compound & space group & functional & V/N [Å³ per atom] & measured \\
\hline
Cs6O2IBr & P-6m2 & r2SCAN+rVV10 & 37.5 & - \\
tetragonal CaHgF₄ & P4/mmm & r²SCAN & 13.9 & - \\
tetragonal RbLi₂SbS₄ & I-42m & r²SCAN & 25.1 & - \\
tetragonal CaSO₄ & I4₁/a & HSE06 & 11.5 & CaSO4 (Cmcm): volume = 12.73 Å³/atom (diffraction) \\